Os$_{2}$Au$_{5}$Si (space group Pbam) / PET-OMat-S (machine-learned potential) / ΔE$_{f}$ 0.3 eV atom⁻¹
C26H12Cl4GaS14 (space group P21/m) / rVV10 / atomic volume 15 Å3/atom; vs measured: volume 15.65 Å³/atom (296 K, diffraction)
CO$_{2}$ (space group Pnma), at 1.5 GPa / r2SCAN meta-GGA / average electron effective mass 0.77 mₑ
K₂RuF₆ (space group No. 164) / DFT (PBEsol) / R(589 nm) 7.333 % / 589 nm refractive index 1.743 / k (589 nm) 0.001 / 193 nm refractive index 2.267 / k (193 nm) 0.500
In$_{3}$GaAs$_{3}$P (space group P4/mmm), (001)-plane biaxial strain: -2.4% / DFT-LDA / near-Fermi-level density of states (DOS, window half-width ≈ 0.2 eV) 0.532 states/eV per atom
InGa7Se7S (space group P3m1), +2% biaxial strain in the (0001) plane / PET-OMAD-S+D3(BJ) (machine-learned potential) / strain energy 6.251 meV atom⁻¹ / mean in-plane stress (negative in compression) 2.098 GPa
Al$_{3}$S$_{4}$ (space group Cmmm) / r2SCAN meta-GGA / near-Fermi-level density of states (DOS, window half-width ≈ 0.2 eV) 0.132 states/eV per atom / isotropic shear modulus μ (Hill approximation) 54.08 GPa / Hill-averaged Young's modulus 132.3 GPa / VRH Poisson's ratio 0.224 / aggregate compressional wave velocity V$_{P}$ 7.325 km/s / speed of sound (shear waves, polycrystal) 4.371 km/s
CuMnPO$_{5}$ (space group P-1) / r2SCAN meta-GGA / net magnetic moment μ 0.1 μB/atom
MnC18N5H16O4 (space group P-1), +4.5% uniaxial strain along [001] / PBEsol+DMFT / maximum PM-phase persistent d-shell moment 3.851 Bohr magnetons / max. instantaneous d moment 3.944 Bohr magnetons
MgCdZn$_{4}$Se$_{6}$ (space group Cm) / MACE-MPA-0 (machine-learned potential) / atomic volume 25 Å3/atom
LaPt$_{4}$ZnGa$_{2}$ (space group R-3m) / vdW-DF2 / near-Fermi-level density of states (DOS, window half-width ≈ 0.2 eV) 0.393 states/eV per atom
TaAu (space group P4/mmm) / HSE06 hybrid DFT / elastic Debye temperature θ$_{D}$ 279.2 K
Nb$_{3}$Au$_{2}$ (space group I4/mmm), uniaxial strain ε = +1.5% along [001] / PET-OMAD-S (machine-learned potential) / strain energy 2.144 meV atom⁻¹ / uniaxial tensile stress (negative in compression) 2.604 GPa
Ca$_{3}$HfRh$_{8}$ (space group P3m1) / r²SCAN+rVV10+SOC / ΔE$_{f}$ -0.5 eV atom⁻¹
RuBi$_{4}$Br$_{2}$ (space group I4/m) / r²SCAN+D3(BJ) (remark: doubtful: the cell's symmetry or starting geometry may have kept it from a lower structure) / atomic volume 31 Å3/atom
Ag$_{2}$ZnSnS$_{3}$Te (space group Cm) / WC (remark: doubtful: it includes the strain energy of another functional's geometry) / ΔE$_{f}$ -0.3 eV atom⁻¹
InAl$_{5}$As$_{3}$P$_{3}$ (space group P3m1) / r²SCAN50 / atomic volume 22 Å3/atom
MnPdPtO$_{6}$ (space group P-31c) / rev-vdW-DF2 / largest single-site spin moment (m$_{max}$) 2.742 Bohr magnetons / configurational energy (P312 ordering taken as zero) -0.272 meV atom⁻¹
SrCaTi$_{2}$O$_{6}$ (space group Pmn2$_{1}$) / DFT (PBEsol) / theoretical minimum direct energy gap 2.259 eV
V2Pd3Au3 (space group Fmmm) / r2SCAN meta-GGA / ΔE$_{f}$ -0.2 eV atom⁻¹
ScSiGeTaO8 (space group I-4m2), +2.4% biaxial strain in the (001) plane / DFT (PBEsol) / orientationally averaged effective hole mass (harmonic average) 2.443 mₑ / strain energy 13.09 meV atom⁻¹ / mean in-plane stress (negative in compression) 8.028 GPa
TaFe6Ga (space group P4/mmm) / r2SCAN meta-GGA / net magnetic moment μ 1.5 μB/atom
Ba$_{3}$Zn$_{2}$Ge$_{2}$ (space group Immm) / DFT (PBEsol) / elastic Debye temperature θ$_{D}$ 182.3 K
Sn6S2PoTe3 (space group C2/m), +1.5% uniaxial strain along [010] / r2SCAN meta-GGA / distance from polonium to the furthest atom in its first coordination sphere 3.206 Å
LaYSbAs (space group R3m) / r2SCAN meta-GGA / calculated density 5.920 g/cm3 / average nearest-neighbor distance ⟨d$_{NN}$⟩ 3.042 Å / lattice parameter a 4.374 Å / c lattice constant 21.56 Å / mean As-site bond distance (CN = 6) 3.037 Å
CrTe$_{2}$ (space group Pnnm) / HSE06 hybrid DFT (remark: not the ground state) / net magnetic moment μ 0.0 μB/atom; vs measured: CrTe2 (P-3m1): saturation moment per atom 0.7 μB (magnetisation)
C12H8O4S4 (space group C2221), -1.2% biaxial strain in the (001) plane / SevenNet-l3i5+D3(BJ) (machine-learned potential) / strain energy 0.624 meV atom⁻¹ / mean in-plane stress (negative in compression) -0.837 GPa
BePb$_{3}$S$_{2}$Se$_{2}$ (space group R3m) / OFR2 / orientationally averaged effective hole mass (harmonic average) 0.695 mₑ
MgZrS2 (space group P63/mmc) / vdW-DF2 / atomic volume 19 Å3/atom
RuAuF$_{6}$ (space group R-3m) / SevenNet-0 (machine-learned potential) (remark: without LO-TO splitting) / maximum zone-center phonon frequency (no LO-TO splitting) 628 1/cm
Sc$_{2}$TiZnN (space group P4/mmm), uniaxial strain ε = -4.5% along [001] / N12-SX / near-Fermi-level density of states (DOS, window half-width ≈ 0.2 eV) 0.345 states/eV per atom
GeH$_{4}$ (space group C2/c), at 2 GPa / rev-vdW-DF2 / atomic volume 11 Å3/atom